Computed values

Compound; Symmetry; System; Theory; Remark; Result; lab value
Ge2BiSb3S8; C222; -; DFT (PBEsol); -; "density 5.062 g/cm³; mean distance to the nearest neighbour 2.672 Å; lattice constant a 7.704 Å; lattice constant b 10.79 Å; lattice constant c 7.706 Å; mean distance from the S site to its first shell of neighbours 2.717 Å"; -
In3 Si2 Y1; P6/mmm; -; DFT (PBEsol); -; "density 5.902 g/cm³; mean distance to the nearest neighbour 2.967 Å; lattice constant c 4.785 Å; mean distance from the In site to its 8 nearest neighbours 2.898 Å"; -
Sr2ZnOsO6; Fm-3m; -; DFT (PBEsol); -; "density 7.080 g/cm³; mean distance to the nearest neighbour 2.106 Å; lattice constant a 7.906 Å; mean distance from the Zn site to its 6 nearest neighbours 2.035 Å"; -
Co1 Fe1 Mn1 Pd1; P4mm; -; DFT (PBEsol); -; "density 9.091 g/cm³; mean distance to the nearest neighbour 2.491 Å; lattice constant a 2.825 Å; lattice constant c 6.322 Å; mean distance from the Co site to its 12 nearest neighbours 2.576 Å"; -
Mn2Ni4CdGa; R-3m; -; DFT (PBEsol); -; "density 8.837 g/cm³; mean distance to the nearest neighbour 2.449 Å; lattice constant a 4.110 Å; lattice constant c 20.30 Å; mean distance from the Cd site to its 14 nearest neighbours 2.724 Å"; -
löllingite (iron diarsenide); -; -; DFT-LDA; -; "density 7.881 g/cm³; mean distance to the nearest neighbour 2.314 Å; lattice constant a 5.219 Å; lattice constant b 5.874 Å; lattice constant c 2.827 Å; mean distance from the Fe site to its 6 nearest neighbours 2.330 Å"; density 7.477 g/cm³ (loellingite, X-ray density), a = 5.301, b = 5.986, c = 2.882 Å (diffraction, on the paper's own axes)
sapphire (aluminium oxide); -; -; DFT (PBE); -; "density 3.868 g/cm³; mean distance to the nearest neighbour 1.874 Å; lattice constant a 4.808 Å; lattice constant c 13.12 Å; mean distance from the Al site to its 6 nearest neighbours 1.932 Å"; density 3970 kg/m³ (hexagonal), a = 4.758, c = 12.991 Å (α)
Cu1 Mn1 Ni2; Cmmm; -; DFT-LDA; not the ground state; "density 9.362 g/cm³; mean distance to the nearest neighbour 2.447 Å; lattice constant a 4.987 Å; lattice constant b 6.846 Å; lattice constant c 2.451 Å; mean distance from the Mn site to its 12 nearest neighbours 2.455 Å"; -
HfSiO4; Pmma; -; DFT (PBE); -; "density 3.242 g/cm³; mean distance to the nearest neighbour 1.728 Å; lattice constant a 5.583 Å; lattice constant b 5.935 Å; lattice constant c 8.364 Å; mean distance from the Hf site to its 4 nearest neighbours 1.933 Å"; HfSiO4 (zircon type (hafnon), I41/amd): density 6.97 g/cm³ (synthetic)
Al1 As2 B1; Cmm2; -; rev-vdW-DF2; -; "density 3.436 g/cm³; mean distance to the nearest neighbour 2.068 Å; lattice constant a 3.693 Å; lattice constant b 7.457 Å; lattice constant c 6.586 Å; mean distance from the As site to its first shell of neighbours 2.024 Å"; -
LiAlF₄ (lithium aluminum tetrafluoride); P4̄3m; -; DFT (PBEsol); -; "density 2.578 g/cm³; mean distance to the nearest neighbour 1.728 Å; lattice constant a 4.137 Å; mean distance from the Al site to its 4 nearest neighbours 1.696 Å"; -
Ge3 Si1; P3m1; -; r2SCAN meta-GGA; -; "density 4.635 g/cm³; mean distance to the nearest neighbour 2.419 Å; lattice constant a 3.949 Å; lattice constant c 6.526 Å; mean distance from the Si site to its 4 nearest neighbours 2.413 Å"; -
As1 In5 N1 P3; Cc; ordering with Cc symmetry, 42% of pairs unlike; DFT (PBE); -; "density 5.105 g/cm³; mean distance to the nearest neighbour 2.439 Å; lattice constant a 7.100 Å; lattice constant b 20.67 Å; lattice constant c 7.100 Å; β of the conventional cell 109.3 °"; -
double perovskite Ba₂ZnMoO₆; -; -; DFT (PBEsol); -; "density 6.736 g/cm³; mean distance to the nearest neighbour 2.127 Å; lattice constant a 8.065 Å; mean distance from the Ba site to its 12 nearest neighbours 2.853 Å"; a = 8.103 Å
Fe3AlGe; Pm-3m; -; DFT (PBEsol); -; "density 5.693 g/cm³; mean distance to the nearest neighbour 2.313 Å; lattice constant a 4.271 Å; mean distance from the Ge site to its 6 nearest neighbours 2.136 Å"; -
B2 MnZn; Pm-3m; +0.8% biaxial strain in the (001) plane; DFT (PBE); -; "density 7.232 g/cm³; mean distance to the nearest neighbour 2.618 Å; shortest distance from Zn to its first shell of neighbours 2.618 Å; longest distance from Zn to its first shell of neighbours 2.618 Å; strain normal to the (001) plane -1.522 %"; -
C2 Ge4 Si5 Zr1; Pm; -; DFT (PBEsol); -; "density 4.531 g/cm³; mean distance to the nearest neighbour 2.131 Å; lattice constant a 6.979 Å; lattice constant b 3.058 Å; lattice constant c 9.468 Å; β of the conventional cell 97.93 °"; -
fcc elemental tantalum; -; -; DFT (PBEsol); -; "density 16.49 g/cm³; mean distance to the nearest neighbour 2.954 Å; lattice constant a 4.177 Å; shortest distance from Ta to another atom 2.954 Å"; Ta (Im-3m): density 16.654 g/cm³ (at STP)
alpha-MnS; Fm-3m; -; DFT (PBE); not the ground state; density 4.282 g/cm³; density 4 g/cm³ (α, cubic, 298 K)
Pb2CaMoO6; Fm-3m; -; r2SCAN meta-GGA; -; "density 7.530 g/cm³; mean distance to the nearest neighbour 2.148 Å; lattice constant a 8.292 Å; mean distance from the Pb site to its 12 nearest neighbours 2.936 Å"; -
Au3 Li1; Pm3̄m; -; DFT (PBEsol); -; "density 15.41 g/cm³; mean distance to the nearest neighbour 2.835 Å; lattice constant a 4.009 Å; mean distance from the Li site to its 12 nearest neighbours 2.835 Å"; a = 3.973 Å (diffraction)
GaB2N2Sb; P3m1; -; DFT-LDA; -; "density 5.821 g/cm³; mean distance to the nearest neighbour 1.674 Å; lattice constant a 3.168 Å; lattice constant c 7.915 Å; mean distance from the Sb site to its 3 nearest neighbours 2.146 Å"; -
Ga1 O3 Sc1; R3c; -; DFT (PBEsol); -; "density 5.088 g/cm³; mean distance to the nearest neighbour 1.960 Å; lattice constant a 5.172 Å; lattice constant c 13.75 Å; mean distance from the Ga site to its 6 nearest neighbours 2.022 Å"; -
Co2 Mo1 Nb1; Cmmm; -; DFT (PBEsol); -; "density 9.825 g/cm³; mean distance to the nearest neighbour 2.621 Å; lattice constant a 5.337 Å; lattice constant b 7.275 Å; lattice constant c 2.670 Å; mean distance from the Nb site to its 12 nearest neighbours 2.637 Å"; -